Simulation summary

Task: estimate the HSE result for Co4CuIn (F-43m) (remark: doubtful: it includes the strain energy of another functional's geometry).
Answer: formation energy per atom 0.08 eV atom⁻¹

Task: estimate the SevenNet-0 (machine-learned potential) result for CrB2 (R-3m) ((10-10)-plane biaxial strain: +2.4%, cell clamped out of plane).
Answer: E(ε) − E(0) 15.59 meV/atom and ⟨σ∥⟩ (tension positive) 12.66 GPa

Q: What does PET-MAD-S 1.6+D3(BJ) (machine-learned potential) give for C10Br8 (P21/c)?
A: The atomic volume is 21.2 Å³ per atom.
Experimentally, C10Br8 (Pbcn) has a volume of 20.44 Å³/atom (100 K, diffraction).

Q: What does HSE give for Sb2Au2Sn (P3m1) (remark: doubtful: it includes the strain energy of another functional's geometry)?
A: The formation energy per atom is 0.09 eV atom⁻¹.

Task: estimate the HSE result for Mg3Zn4S5Se2 (R3m).
Answer: calculated Eg^dir 3.041 eV

Task: estimate the GGA-PBEsol result for CaCu3Si2 (P63/mmc).
Answer: formation energy per atom -0.28 eV atom⁻¹

Q: What does PET-OMat-S (machine-learned potential) give for NaTl2TaSe4 (I-42m)?
A: The formation energy per atom is -0.73 eV atom⁻¹.

Q: What does HSE give for BaCaRuBO6 (F-43m) (remark: not the ground state)?
A: The atomic volume is 10.4 Å³ per atom.

Task: estimate the PET-OMAD-S (machine-learned potential) result for NaScAs2O7 (C2) (biaxially strained by +1% in the (001) plane).
Answer: atomic volume 13.5 Å³ per atom

Q: What does PET-OMat-S (machine-learned potential) give for TiWRu2Si4 (P2/m)?
A: The bulk modulus B0 is 184 GPa.

Task: estimate the MACE-MPA-0 (machine-learned potential) result for Y3Pd2Sn7 (R-3m) (remark: without LO-TO splitting).
Answer: ω_max(Γ) 196 cm^-1

Q: What does HSE give for Co2Pt2Ni3 (C2/m) (remark: doubtful: it relaxed to a cell whose proportions differ from the given one's by over 8%)?
A: The density of states within about 0.2 eV of the Fermi energy is 0.298 states/eV per atom, the degree of spin polarisation around EF is -24.18 % and the maximum site-projected spin moment is 2.342 μ_B.

Q: What does SevenNet-0 (machine-learned potential) give for MnRh2In (P4/mmm) (-2% biaxial strain in the (001) plane) (remark: without LO-TO splitting)?
A: The ω_max(Γ) is 214 cm^-1.

Task: estimate the PBEsol+D3(BJ) result for AgSbSe2 (P4mm).
Answer: density of states within about 0.4 eV of the Fermi energy 0.285 states/eV per atom

Q: What does PBEsol+SOC give for Cu2NiO2 (C2/c) (spins up-up-down-down)?
A: The maximum site-projected spin moment is 1.279 μ_B, the maximum absolute local orbital moment is 0.143 μ_B and the ΔE with respect to the FM-start solution is 16.94 meV per Ni atom.

Q: What does r²SCAN give for CdMoF6 (R-3) (biaxially strained by +0.8% in the (0001) plane)?
A: The lattice parameter along the a axis is 5.262 Å, the lattice parameter c is 14.91 Å, the density ρ is 4.491 g/cm³, the mean nearest-neighbour distance is 1.994 Å, the smallest first-neighbour distance of molybdenum is 1.960 Å and the first-shell Mo bond distance (max.) is 1.960 Å.

Q: What does GGA-PBEsol give for V5Nb3 (P4/mmm)?
A: The density of states within about 0.2 eV of the Fermi energy is 1.578 states/eV per atom.

Task: estimate the GGA-PBEsol result for Ag12Bi3Sn (P4/mmm).
Answer: elastic stiffness c33 112.3 GPa, elastic stiffness c44 33.89 GPa, ν (Hill average) 0.391, speed of sound (longitudinal, polycrystalline) 3.361 km/s, polycrystalline transverse sound velocity 1.424 km/s and ΘD (elastic) 178.8 K

Q: What does r2SCAN+rVV10 give for GeIn2Te4 (R-3m)?
A: The formation energy per atom is -0.27 eV atom⁻¹.

Task: estimate the HSE12s result for Pt3Fe3Cu2 (Cmmm).
Answer: net magnetic moment μ 1.40 μB/atom

Task: estimate the HSE result for Cd2Hg2ZnSe5 (I-4m2) (under uniaxial strain of -2% in the [001] direction).
Answer: lattice parameter along the a axis 4.316 Å, lattice parameter c 29.93 Å, density ρ 6.471 g/cm³, mean nearest-neighbour distance 2.611 Å, smallest first-neighbour distance of zinc 2.509 Å and first-shell Zn bond distance (max.) 2.509 Å

Q: What does HSE give for Mg4ZnS4Se (P1)?
A: The calculated Eg^dir is 4.035 eV.

Task: estimate the r2SCAN+D3(BJ) result for C20H17ClN2O4 (P1) (remark: doubtful).
Answer: electron effective mass 5.69 mₑ

Q: What does PET-OMat-S (machine-learned potential) give for LaMn2In2B (P4/mmm)?
A: The elastic stiffness c44 is 68.37 GPa, the ν (Hill average) is 0.190, the speed of sound (longitudinal, polycrystalline) is 4.475 km/s, the polycrystalline transverse sound velocity is 2.768 km/s and the ΘD (elastic) is 344.5 K.

Task: estimate the GGA-PBEsol result for TiCr2AlC2 (P63/mmc).
Answer: lattice parameter along the a axis 2.882 Å, lattice parameter c 17.68 Å, density ρ 5.300 g/cm³, mean nearest-neighbour distance 2.096 Å, smallest first-neighbour distance of titanium 2.126 Å and first-shell Ti bond distance (max.) 2.126 Å
In the lab, it shows a = 2.926, c = 17.867 Å (295 K, powder X-ray diffraction) and a density of 5.04 g/cm³ (ceramic).

Q: What does mBEEF give for Mo2FeB2 (P4/mbm)?
A: The reflectivity at 589 nm is 57.24 %, the real part of the complex refractive index at 589 nm is 3.523, the extinction coefficient k at 589 nm is 3.536, the real part of the complex refractive index at 193 nm is 1.890 and the extinction coefficient k at 193 nm is 2.619.

Task: estimate the SevenNet-l3i5 (machine-learned potential) result for Hg6S2SeTe3 (P3m1).
Answer: formation energy per atom -0.13 eV atom⁻¹

Task: estimate the LDA result for AlCl2Br (C2/m) (remark: doubtful: it relaxed to a cell whose proportions differ from the given one's by over 8%).
Answer: atomic volume 26.2 Å³ per atom

Task: estimate the WC result for Zn6Si2NF (Fm-3m).
Answer: atomic volume 14.2 Å³ per atom

Q: What does r²SCAN give for AsVO4 (I41/a)?
A: The atomic volume is 10.7 Å³ per atom.

Task: estimate the r²SCAN result for VO2 (Pbcn).
Answer: atomic volume 9.7 Å³ per atom
In the lab, VO2 (P21/c) shows a volume of 9.84 Å³/atom (diffraction).

Q: What does GGA-PBEsol give for Ba2Ni2Sn (C2/c)?
A: The density of states within about 0.2 eV of the Fermi energy is 0.767 states/eV per atom, the isotropic shear modulus μ (Hill approximation) is 20.19 GPa, the Hill Young's modulus EH is 53.45 GPa, the ν (Hill average) is 0.324, the speed of sound (longitudinal, polycrystalline) is 3.332 km/s and the polycrystalline transverse sound velocity is 1.701 km/s.